Computed values

Stillinger-Weber (force field) gives HgZnS₂ in P3m1, no. 156 an average volume per atom of 22.3 Å³ per atom. HSE06 predicts that Pb2SSe in P-4m2 has a theoretical bandgap of 1.00 eV. In experiments on PbS0.5Se0.5 (alloy, Fm-3m), the band gap is 0.33 eV (300 K). PBEsol predicts that TiTa in R3̄m, no. 166 has a crystal density of 10.88 g/cc, a mean nearest-neighbour distance of 2.908 Å, a lattice parameter along the a axis of 2.915 Å, a lattice parameter c of 14.23 Å and a shortest Ti nearest-neighbor distance of 2.908 Å. PBE gives ZrGeSi₄N₈ in Pm, no. 6 ((001) biaxial strain, ε = -2.4%) a theoretical direct gap E_g,dir of 2.320 eV. PBE+U predicts that Tl₂MnF₄ in P4₁22, no. 91 has a magnetization M of 0.71 Bohr magnetons per atom. LDA gives Ni an average volume per atom of 10.0 Å³ per atom. In the lab, it shows a volume of 10.94 Å³/atom (diffraction). MACE-MPA-0 (machine-learned potential) gives Ga₃PAs₂ in Imm2, no. 44 an arithmetic mean of the Voigt and Reuss shear moduli of 39.69 GPa, an isotropic Young's modulus in the Voigt–Reuss–Hill (VRH) scheme of 100.9 GPa, a Poisson's ratio (Hill) of 0.271, a Vickers hardness (empirical model) of 5.994 GPa, a polycrystalline longitudinal sound velocity of 5.145 km s⁻¹ and a v_t (polycrystal) of 2.885 km s⁻¹. MACE-MPA-0 (machine-learned potential) predicts that Ca₃Zr₃In₂C₂ in P4̄m2, no. 115 has an average volume per atom of 21.5 Å³ per atom. PBE+D3(BJ) gives GaTe in P6₃/mmc, no. 194 (at the lattice parameters of GaSe) a theoretical bandgap of 0.00 eV. Measurements on unstrained GaTe (C2/m) find a band gap of 1.69 eV (298 K). PBEsol gives wurtzite InAs ((0001) biaxial strain, ε = +0.5%) a frequency of the lowest Γ-point optical mode (negative values denote imaginary frequencies) of 38.08 cm-1. PBEsol predicts that AlGaAs₂ in P4̄m2, no. 115 ((001)-plane biaxial strain: +1.6%, cell clamped out of plane) (remark: without LO-TO splitting) has a maximum zone-center phonon frequency (no LO-TO splitting) of 371 cm-1. r²SCAN predicts that Cs₂AgInCl₆ double perovskite has a crystal density of 4.009 g/cc, a mean nearest-neighbour distance of 2.792 Å, a lattice parameter along the a axis of 10.51 Å and an avg. NN distance at the Cl site (2 neighbors) of 2.628 Å. In experiments on Cs2AgInCl6 (Fm-3m), a = 10.469 Å (213 K, diffraction). PET-MAD-S 1.6 (machine-learned potential) gives rock-salt AgCl in Fm3̄m, no. 225 (remark: without LO-TO splitting) a maximum zone-center phonon frequency (no LO-TO splitting) of 118 cm-1. When AgCl (Fm-3m) is measured, the highest zone-centre phonon is 105 cm⁻¹ (290 K, far-infrared reflection). RPBE gives a 2D slab of PtSe₂ (biaxial strain ε_∥ = +2%) a theoretical bandgap of 1.21 eV. rSCAN gives rhombohedral CdSnO₃ an average volume per atom of 13.1 Å³ per atom. SevenNet-l3i5 (machine-learned potential) predicts that Cr₂MoN₃ in P6̄2c, no. 190 has an arithmetic mean of the Voigt and Reuss shear moduli of 146.3 GPa, an isotropic Young's modulus in the Voigt–Reuss–Hill (VRH) scheme of 384.8 GPa, a largest normal-mode wavenumber at the simulation cell's Brillouin-zone center of 641.5 cm-1, an energy measured from that of the P6̄2m ordering with an unlike-pair fraction of 50% of 0.127 meV/atom, a Poisson's ratio (Hill) of 0.315 and a polycrystalline longitudinal sound velocity of 8.478 km s⁻¹. PET-OMat-S (machine-learned potential) gives Co₃Ni₃Cd₂N₂ in P4mm, no. 99 a frequency of the lowest Γ-point optical mode (negative values denote imaginary frequencies) of 97.41 cm-1. PBE predicts that Cr12Fe11C6 in Fm-3m has an average volume per atom of 9.8 Å³ per atom. PET-OMat-S (machine-learned potential) predicts that GeSiCSn in Cm, no. 8 ((100) biaxial strain, ε = +1.5%) has an average volume per atom of 19.8 Å³ per atom. PBEsol gives GeBiSbS₄ in I4̄m2, no. 119 (under an applied pressure of 4 GPa) an average volume per atom of 21.8 Å³ per atom. revPBE predicts that TiNbGa₂ in Pmmm, no. 47 has an average DOS within approximately ±0.2 eV of the Fermi level of 0.494 states/eV per atom and a ⟨v_F⟩ of 4.719 10⁵ m/s. PBE+D3(BJ) gives AlB₃N₄ in Imm2, no. 44 (under an applied pressure of 4.5 GPa) a theoretical bandgap of 2.07 eV. MS2 gives Ga₅AlN₄P₂ in Cm, no. 8 ((001) biaxial strain, ε = +2%) an average volume per atom of 14.0 Å³ per atom. PET-OMat-S (machine-learned potential) predicts that TiWSi₄ in Amm2, no. 38 ((001) biaxial strain, ε = -1.2%) has an average volume per atom of 14.0 Å³ per atom.